Simulation summary

a (101)-oriented Bi2O2Te surface (I4/mmm) (thickness t = 11.4 Å) was studied in DFT-PBEsol, where its surface energy equals 0.5 J/m2. Within DFT-PBE, a (100)-oriented FeCoN surface (Pmn21) (thickness t = 7.0 Å) is found to have a density of states within about 0.2 eV of the Fermi level of 1.044 states/eV per atom, a spin polarisation near the Fermi level of -39.69 % and a largest spin moment on one atom of 2.374 μB. A Si-for-P substitution in KH2PO3Te (Cm) (sublattice concentration 1/4) was studied in DFT-PBEsol, where its substitution energy equals -0.8 eV. Within DFT (LDA), neutral B on the Al site in AlBN2 (R3m) (28-atom simulation cell) is found to have a theoretical widest gap near the Fermi level of 3.236 eV and a theoretical gap between filled and empty levels of 3.236 eV. Within DFT (LDA), a sheet of Bi2PCl2I (Pmn21) (1 layer) is found to have a formation energy of -0.5 eV/atom. Within DFT (LDA), Zn substituting for Al in Li3Al2 (R-3m) (25% Zn) is found to have a density of states within about 0.4 eV of the Fermi level of 0.241 states/eV per atom. The (110) surface of YAuPb (F-43m) (14.3 Å film) was studied in DFT (r2SCAN) (remark: doubtful: it includes the strain energy of another functional's geometry), where its surface energy equals 1.2 J/m2. Within DFT (LDA), Zr2GeSiO8 (P-4m2) is found to have a theoretical widest gap near the Fermi level of 4.755 eV and a theoretical gap between filled and empty levels of 4.755 eV. Within DFT-PBEsol, ZrP2 (Pnma) is found to have a volume of 16 Å³/atom. When it is measured, the volume is 16.69 Å³/atom (diffraction). Within DFT-PBE, a Ni-for-Si substitution (next to 2 Si and 4 Ti) in Ti3WSi8 (C2) (sublattice concentration 1/24) is found to have a density of states within about 0.4 eV of the Fermi level of 0.342 states/eV per atom. Within HSE06@PBE, a (11-20)-oriented wurtzite ZnS surface (P63mc) (thickness t = 7.7 Å) is found to have a theoretical smallest direct gap of 3.869 eV. When bulk ZnS (2H, P63mc) is measured, the band gap is 3.91 eV (2 K, gap at Gamma). a (001)-oriented FeSi-type CrSi surface (thickness t = 9.1 Å) was studied in DFT-PBE (remark: doubtful), where its theoretical band gap equals 0.0 eV. Measurements on bulk CrSi (P213) find a band gap of 0 eV (metallic, no gap). Within DFT (r2SCAN), the (11-20) surface of Sn5C4Ge (R3m) (3.7 Å film) is found to have a theoretical band gap of 0.9 eV. A (010)-oriented film of CaSb2 (~9 Å thick, outermost Ca replaced by Cd) was studied in HSE06+D3(BJ) (remark: doubtful: this k-mesh is coarse for a metal), where its work function equals 4.4 eV. a (110)-oriented NaLiSe surface (F-43m) (thickness t = 4.6 Å) was studied in DFT-PBE (remark: doubtful: the cells may differ in a second way, such as a distortion that only some of them made, so their differences needn't come from the stated change), where its electron affinity equals 1.9 eV. Ta2O5 (Cmmm) was studied in DFT-PBE (remark: doubtful: it includes the strain energy of another functional's geometry), where its formation energy equals -2.8 eV/atom. When Ta2O5 (phase not stated) is measured, the formation enthalpy is -2062 kJ/mol.